compound; space group; case; lab value; functional; remark; result
hexagonal C2CdLu3; P6_3/mmc; -; -; r²SCAN; -; magnetization M 0.0 μ_B/atom
monoclinic As2SSe2(40-1) surface; C2/m; -; -; r2SCAN+rVV10; -; surface energy σ 0.3 J/m2
MAX-phase GaNTi2; -; -; -; r2SCAN+rVV10, for the best-conducting or the mean polarisation; above a zero of ε1 at 0.64 eV that is too damped to count; lowest plasmon energy ħω_p (highest-conductivity or averaged polarization) 15.87 eV
Nb2S; P4/nmm; -; -; r²SCAN; -; bulk modulus K 74 GPa
Rb2Sb4S7; P-1; -; Rb2Sb4S7 (P21/c): volume 28.39 Å³/atom (diffraction); HSE06+D3; -; V/N 29 Å³/atom
Ba2YGaTe5; Cmc21; -; -; a fit to the RPA's screening (on r2SCAN's bands); -; screening parameter μ 1.16 Å⁻¹
monoclinic Al2GaN3; Cm; -; Al2GaN3 (alloy, P63mc): refractive index 2.176 (film, in the basal plane, prism coupling at 632.8 nm); an independent-particle absorption spectrum (r2SCAN, shifted to G0W0's gap); -; "photon energy at which the absorption coefficient reaches 1 μm⁻¹ 5.28 eV; theoretical offset of the absorption edge above Eg 0.02 eV; birefringence (λ = 589 nm) 0.035; refractive index at 589 nm 2.06"
trigonal Al2Mg2S5; P-3m1; -; -; HSE06+D3; -; "HSE06 lattice thermal conductivity in the a direction at 300 K from the phonon BTE 16.81 W/m-K; lattice thermal conductivity κb at 300 K from HSE06 BTE calculations 16.81 W/m-K; component of the lattice thermal conductivity tensor along c at 300 K (DFT-HSE06, BTE) 2.20 W/m-K; proportion of heat-carrying phonon scattering due to 4-phonon interactions at 300 K (Peierls-Boltzmann equation, HSE06 hybrid functional) 6.0 %; κph at 300 K along the most thermally conductive direction, from the BTE at the HSE06 level 16.81 W/m-K; cutoff MFP giving half of the total lattice thermal conductivity at 300 K by the BTE with the HSE06 hybrid functional 32.5 nm"
tetragonal O4WZr; I4_1/amd; -; -; Boltzmann equation in r2SCAN+U; without scattering by spins; "r2SCAN+U anisotropy ratio (max/min) of the lattice thermal conductivity at 300 K 1.02; lattice thermal conductivity along the least conductive direction at 300 K (r2SCAN+U) 14.37 W/m-K; κl,avg (300 K, phonon BTE, r2SCAN+U) 14.48 W/m-K"
rhombohedral BiSbTe3; R3m; -; -; HSE06, on the structure from r2SCAN+rVV10; -; high-frequency dielectric constant (HSE06) 27.32
tetragonal MgMnSi; P4/nmm; -; -; r2SCAN, with independent particles; -; "k (film, λ = 248 nm) 2.49; refractive index n of the film at 248 nm 2.22"
orthorhombic N3TaZn2; Cmc2_1; temperature: 300; -; HSE; -; component of the lattice thermal conductivity tensor along c at 300 K (DFT-HSE06, BTE) 24.01 W/m-K
MgIrO4; P2/c; double counting: following, bands: r2scan, kelvin: 600, wavelength: 633; -; r2SCAN+DMFT at 600 K with no U on the anions; as a metal, which may be false; "energy gap of the paramagnetic phase in the DMFT optical-response calculation 0.0 eV; DMFT-calculated visible light transmission (VLT) through a 10 nm layer 55.3 %"
orthorhombic C3V4; Cmmm; -; -; r²SCAN; -; ρ(300 K) 30 μΩ-cm
trigonal RhTe2Tl; P-3m1; -; -; r2SCAN+rVV10; -; magnetization M 0.0 μ_B/atom
tetragonal Cd4Se5Zn; I-4; temperature: 300, grain: 50; -; r2SCAN+rVV10; -; lattice thermal conductivity along the c axis at 300 K (BTE, r2SCAN) 4.06 W/m-K
Th2Pd; I4/mcm; -; -; the Boltzmann equation for a metal (r2SCAN, scaled by Ziman's formula, with PBEsol's spin-orbit correction); -; electrical resistivity due to phonon scattering at 77 K in the Ziman approximation, using r2SCAN with any correction for spin-orbit interaction 14.51 μΩ-cm
tetragonal CuLaOS; P4/nmm; -; band gap 3.14 eV (tetragonal, direct); r²SCAN; -; theoretical electronic band gap 1.9 eV
tetragonal BaCl4Zn; I4_1/a; temperature: 300; -; r2SCAN+rVV10; -; lattice thermal conductivity along the c axis at 300 K (BTE, r2SCAN) 0.84 W/m-K
tetragonal Ag2FeSnTe4; I-42m; -; -; Boltzmann equation in r2SCAN; without scattering by spins; "κL anisotropy (max/min) at 300 K from the r²SCAN phonon BTE 1.34; smallest eigenvalue of the κL tensor at 300 K (r2SCAN-BTE) 1.75 W/m-K; lattice thermal conductivity (κxx + κyy + κzz)/3 at 300 K (r2SCAN, BTE) 2.15 W/m-K"
Fe5Ni3; Cmmm; -; -; r²SCAN; -; "width of the hyperbolic energy window 0.00 eV; metric chroma (C*) 1; CIELAB lightness 80; a* value 0.00; CIE 1976 colour parameter b* 1; minimum plasma energy over polarizations 6.21 eV"
tetragonal HgMg2S4Zn; I-42m; -; -; r²SCAN; -; highest principal lattice thermal conductivity (LTC) at 300 K from an r2SCAN phonon BTE calculation 4.36 W/m-K
orthorhombic Ge3Y; Cmcm; -; -; GGA-PBEsol; -; magnetization M 0.0 μ_B/atom
triclinic Cr5O24P6Zn2; P-1; -; -; r2SCAN+rVV10; -; magnetization M 0.0 μ_B/atom
ZrCuSiAs-type LaZnAsO; P4/nmm; -; -; r²SCAN; -; "mass per unit volume 6.44 g/cm³; ΔE vs. competing phases -132 meV atom⁻¹; E_coh 4.86 eV per atom"
SrAl4O7; C2/c; -; -; r2SCAN0; without LO-TO splitting; highest Γ-point phonon frequency 987 cm^-1
TaGe; P213; (100) surface; -; GGA-PBEsol; -; vacuum work function 4.2 eV
YHf3N4; Cmmm; -; -; r²SCAN; -; V/N 12 Å³/atom
cubic C3Sc4; I-43d; -; -; GW (G0W0 from r2SCAN); -; theoretical electronic band gap 1.0 eV
orthorhombic CaGeMgO4(100) surface; Pnma; -; -; r²SCAN; -; surface energy σ 1.1 J/m2
CdI2-type RhTe2; -; -; RhTe2 (Pa-3): band gap 0 eV (a metal, no gap); r2SCAN+D4; -; theoretical electronic band gap 0.0 eV
MnIrBr6; C2; (001) surface; -; r²SCAN; -; surface energy σ 0.0 J/m2